1. GaAs (Cmcm), on the lattice of InAs: OFR2 D(E) averaged from about 0.4 eV below to about 0.4 eV above EF 0.439 states/eV per atom
2. Ni2AuCuSn4 (P-31m): DFT (PBEsol) D(E) averaged from about 0.4 eV below to about 0.4 eV above EF 0.431 states/eV per atom, maximum zone-centre vibrational frequency of the computational cell 243.5 1/cm, E − E(P-3m1 ordering) 8.593 meV/atom
3. ScV2B6 (No. 191), ordered P6/mmm structure with 50% unlike-atom pairs: DFT (PBEsol) D(E) averaged from about 0.4 eV below to about 0.4 eV above EF 0.302 states/eV per atom
4. AlGa3Sn4S4 (No. 6), pressurized to 4.5 GPa: DFT-LDA (remark: doubtful: the cells may differ in a second way, such as a distortion that only some of them made, so their differences needn't come from the stated change) D(E) averaged from about 0.4 eV below to about 0.4 eV above EF 0.280 states/eV per atom
5. Mn7Pd9 (No. 139), pressurized to 12 GPa: BEEF-vdW (remark: not the ground state) D(E) averaged from about 0.4 eV below to about 0.4 eV above EF 0.445 states/eV per atom, near-EF spin polarization -30.81 %, maximum local spin moment 3.935 μ_B
6. Sc9Al3SO2 (No. 164): HSE06 hybrid DFT D(E) averaged from about 0.4 eV below to about 0.4 eV above EF 0.544 states/eV per atom, Hill shear modulus 62.98 GPa, Young's modulus (Voigt–Reuss–Hill average) 156.1 GPa, elastic stiffness constant C11 180.6 GPa, elastic stiffness constant C12 57.66 GPa, elastic stiffness constant C13 60.92 GPa
7. Ti3TaMn4 (No. 12): r²SCAN+rVV10 D(E) averaged from about 0.4 eV below to about 0.4 eV above EF 1.076 states/eV per atom, E − E(Pmmm ordering) -2.506 meV/atom
8. HfZr3Mo2Si4 (No. 74): HSE06 hybrid DFT D(E) averaged from about 0.4 eV below to about 0.4 eV above EF 0.275 states/eV per atom
9. Ag9Al5Si (R3): r2SCAN meta-GGA D(E) averaged from about 0.4 eV below to about 0.4 eV above EF 0.215 states/eV per atom
10. Lu2AsTe (No. 187): HSE06 hybrid DFT D(E) averaged from about 0.4 eV below to about 0.4 eV above EF 0.341 states/eV per atom
11. Ag3AuIn8 (No. 87): BEEF-vdW (remark: doubtful) D(E) averaged from about 0.4 eV below to about 0.4 eV above EF 0.364 states/eV per atom
12. NbVNi12In2 (I4/mmm): MS-PBEl D(E) averaged from about 0.4 eV below to about 0.4 eV above EF 0.602 states/eV per atom
13. Mn5FeC2 (No. 31), pressurized to 6 GPa: DFT (PBEsol) D(E) averaged from about 0.4 eV below to about 0.4 eV above EF 1.121 states/eV per atom
14. Ir3NiSi2 (No. 72): LAK D(E) averaged from about 0.4 eV below to about 0.4 eV above EF 0.582 states/eV per atom
15. CaAgZnSi2 (No. 22), atomic ordering with F222 symmetry: r2SCAN meta-GGA D(E) averaged from about 0.4 eV below to about 0.4 eV above EF 0.195 states/eV per atom, E − E(I-4m2 ordering) -1.894 meV/atom
16. Mg12Zn2In3Ga (P-6), +1% biaxial strain in the (10-10) plane: rMS-RPBEl D(E) averaged from about 0.4 eV below to about 0.4 eV above EF 0.387 states/eV per atom
17. Cd3Y4Fe2 (P2/m), no spin: HSE06 hybrid DFT D(E) averaged from about 0.4 eV below to about 0.4 eV above EF 0.551 states/eV per atom
18. V2Se5 (No. 11): rev-vdW-DF2 D(E) averaged from about 0.4 eV below to about 0.4 eV above EF 0.550 states/eV per atom, near-EF spin polarization 39.85 %, maximum local spin moment 1.164 μ_B
19. Mo4GaTe4Se4 (No. 216), +0.75% biaxial strain parallel to (001): r2SCAN meta-GGA D(E) averaged from about 0.4 eV below to about 0.4 eV above EF 0.464 states/eV per atom, near-EF spin polarization -21.07 %, maximum local spin moment 0.231 μ_B
20. VMo2Si3C6 (No. 156): DFT-LDA D(E) averaged from about 0.4 eV below to about 0.4 eV above EF 0.331 states/eV per atom
21. TiPt3S3Se5 (P3m1): rVV10 D(E) averaged from about 0.4 eV below to about 0.4 eV above EF 0.310 states/eV per atom, Hill shear modulus 27.98 GPa, Young's modulus (Voigt–Reuss–Hill average) 70.06 GPa, elastic stiffness constant C11 146.7 GPa, elastic stiffness constant C12 45.68 GPa, elastic stiffness constant C13 28.15 GPa
22. Pb5Ge4Si7 (No. 6), [010]–[001] shear strain: +1.8%: HSE06 hybrid DFT D(E) averaged from about 0.4 eV below to about 0.4 eV above EF 0.167 states/eV per atom
23. triiron boride (Fe3B) (No. 62), +1% biaxial strain parallel to (010): DFT (PBEsol) D(E) averaged from about 0.4 eV below to about 0.4 eV above EF 1.000 states/eV per atom, near-EF spin polarization 6.25 %, maximum local spin moment 2.106 μ_B, strain energy 2.215 meV/atom, mean in-plane stress (negative in compression) 3.254 GPa
24. CaAgF4 (I4/mcm): DFT (PBEsol) D(E) averaged from about 0.4 eV below to about 0.4 eV above EF 0.437 states/eV per atom
25. C2H4Sb4 (No. 14), ε_biax = +2% in the (010) plane, all other strains zero: optB88-vdW D(E) averaged from about 0.4 eV below to about 0.4 eV above EF 0.153 states/eV per atom
26. Au8Zn2Mg (No. 12): r2SCAN meta-GGA D(E) averaged from about 0.4 eV below to about 0.4 eV above EF 0.238 states/eV per atom, Hill shear modulus 30.44 GPa, Young's modulus (Voigt–Reuss–Hill average) 84.70 GPa, νH 0.391, longitudinal acoustic velocity (polycrystalline average) 3.312 km s⁻¹, vt (polycrystal) 1.401 km s⁻¹
27. ZrCoGe (No. 62): BEEF-vdW D(E) averaged from about 0.4 eV below to about 0.4 eV above EF 0.730 states/eV per atom
28. W2MnPtNi2 (No. 99), +0.8% biaxial strain parallel to (100): r2SCAN meta-GGA D(E) averaged from about 0.4 eV below to about 0.4 eV above EF 0.770 states/eV per atom, maximum local spin moment 3.453 μ_B
29. TaMo3Se6Te2 (Cm), -2% uniaxial strain along [100]: r2SCAN meta-GGA D(E) averaged from about 0.4 eV below to about 0.4 eV above EF 0.337 states/eV per atom
30. Ca2Nb2SnGe (Cmcm), +1% uniaxial strain along [010]: r2SCAN meta-GGA D(E) averaged from about 0.4 eV below to about 0.4 eV above EF 0.605 states/eV per atom, strain energy 0.595 meV/atom, uniaxial normal stress (compression negative) 0.795 GPa
31. Ta2TiSiC4 (No. 156), ordered P3m1 structure with 10% unlike-atom pairs: HSEsol (remark: doubtful: the average over energy may be far from the value at the Fermi level itself, and can even change the other way) D(E) averaged from about 0.4 eV below to about 0.4 eV above EF 0.248 states/eV per atom
32. uranium diantimonide (USb2) (No. 129), +0.5% uniaxial strain parallel to [100]: DFT (PBEsol) D(E) averaged from about 0.4 eV below to about 0.4 eV above EF 2.153 states/eV per atom, maximum local spin moment 1.817 μ_B, strain energy 0.095 meV/atom, uniaxial normal stress (compression negative) 0.239 GPa [measured: unstrained USb2 (P4/nmm): ordered moment = 1.9 μB (single crystal, for U, elastic neutron scattering)]